[HSE] BiHgO₂Br (No. 11): theoretical least direct gap = 3.15 eV
[HSE] Cs₃CuGe₄ (No. 63): theoretical least direct gap = 0.61 eV
[r²SCAN] BaAc₂AgO₅ (No. 127): theoretical least direct gap = 0.90 eV
[r²SCAN] ordered Na₀.₅Li₀.₅MgCl₃ (No. 146): theoretical least direct gap = 5.97 eV
[HSE06+D3] WS2 (P63/mmc): theoretical least direct gap = 2.40 eV, theoretical band gap with spin-orbit coupling = 1.24 eV, density = 8.19 g/cm³, energy above competing phases = -911 meV/atom [measured: smallest direct gap = 1.98 eV (300 K, A exciton transition energy, exciton binding not added), band gap = 1.4 eV (2H, bulk, indirect), density = 7.5 g/cm³ (tungstenite, hexagonal, 283 K)]
[HSE] KNaTeO₃ (No. 146): theoretical least direct gap = 5.53 eV
[HSE] Pb2O(SeO3) (C2/m): theoretical least direct gap = 3.81 eV
[HSE] lead fluoride sulfate (Pb₂(SO₄)F₂) (No. 15): theoretical least direct gap = 5.14 eV
[HSE] thortveitite-type indium pyrosilicate: theoretical least direct gap = 4.82 eV, density = 5.01 g/cm³, energy above competing phases = -12 meV/atom [measured: density = 5112 kg/m³]
[HSE] stannous iodide (SnI₂) (No. 59): theoretical least direct gap = 1.97 eV [measured: SnI2 (layered 2H-PbI2 type (1T) monolayer, P-3m1): band gap = 2.94 eV (monolayer, film, scanning tunnelling spectroscopy)]
[HSE] Ba₂NF (No. 166): theoretical least direct gap = 1.91 eV
[HSE] NbICl₄ (No. 79): theoretical least direct gap = 3.42 eV
[r2SCAN+rVV10] CsGaI3 (P-3m1): theoretical least direct gap = 2.52 eV
[HSE] Na2WO4 (Fd-3m): theoretical least direct gap = 6.76 eV
[HSE] SrHF (P4/nmm): theoretical least direct gap = 4.03 eV
[HSE] CaTeF₆ (No. 1): theoretical least direct gap = 6.81 eV, theoretical band gap with spin-orbit coupling = 6.41 eV
[HSE] PdPtSn₂Se₂ (No. 4): theoretical least direct gap = 0.59 eV
[HSE] CsHgIBr₂ (No. 25): theoretical least direct gap = 2.53 eV
[r2SCAN+rVV10] strontium metaphosphate (SrP₂O₆) (No. 14): theoretical least direct gap = 6.19 eV
[HSE] cristobalite-type boron orthophosphate (No. 82): theoretical least direct gap = 9.63 eV, density = 2.73 g/cm³, energy above competing phases = -199 meV/atom [measured: density = 2.804 g/cm³ (tetragonal, X-ray density, grown by chemical transport)]
[HSE] Rb2TeO3 (P-3): theoretical least direct gap = 4.95 eV
[HSE] CaInSeBr₃ (No. 156): theoretical least direct gap = 2.55 eV
[HSE] NaRhSeS (No. 156): theoretical least direct gap = 2.06 eV
[r²SCAN] tricalcium dibismuthide (Ca₃Bi₂) (No. 164): theoretical least direct gap = 1.17 eV